DFT results

We ran PET-OMAD-S (machine-learned potential) on the zinc zirconium germanide Zn2ZrGe2 (Cmcm, #63) and found that its volume is 16.1 Å3/atom. We ran PBEsol on the calcium tungsten oxide CaWO4 (I41/amd, #141) and found that its volume is 14.9 Å3/atom. Experiment gives CaWO4 (I41/a) a volume of 13.02 Å³/atom (298 K, diffraction). When the calcium rhodium nickel silicide CaRhNiSi2 (I-4m2, #119) is calculated with r²SCAN+rVV10, the volume is 15.7 Å3/atom. We ran r2SCAN on the hafnium tantalum vanadium carbide Hf2Ta3VC6 (C2/m, #12) and found that its volume is 11.2 Å3/atom. When TiZr2S2Se4 (C2/m, #12) is calculated with r²SCAN+D3(BJ), the volume is 23.5 Å3/atom. When Ba3SiS3O2 (Cmm2, #35) is calculated with r2SCAN, the volume is 25.6 Å3/atom. We ran PBEsol on intermetallic Y3PdPtCd4 (Cm, #8) and found that its volume is 22.2 Å3/atom. When Sn2PtSe6 (C2/m) is calculated with HSE06+D3, the volume is 24.9 Å3/atom. We ran r²SCAN+rVV10 on intermetallic VW3Cr4 (P4/mmm, #123) and found that its volume is 13.2 Å3/atom. When Bi2O2Se (I4/mmm, #139) is calculated with PBEsol, the volume is 18.2 Å3/atom. In experiments on Bi2O2Se (I4/mmm), the volume is 18.49 Å³/atom (diffraction). When intermetallic Ti5Nb2 (C2/c, #15) is calculated with MACE-MPA-0 (machine-learned potential), the volume is 17.5 Å3/atom. We ran PBEsol on W2AlInO8 (Cm) and found that its volume is 10.9 Å3/atom. When intermetallic Ti2CrRh (P4/mmm, #123) is calculated with r2SCAN, the volume is 14.1 Å3/atom. We ran PBEsol on SnRh2YMgSi (C2/m, #12) and found that its volume is 17.9 Å3/atom. We ran HSE06 on the strontium titanium nickel arsenide SrTiNiAs2 (I-4m2, #119) and found that its volume is 20.2 Å3/atom. We ran r2SCAN on Bi3SrBa3LiO12 (R-3m, #166) and found that its volume is 15.2 Å3/atom.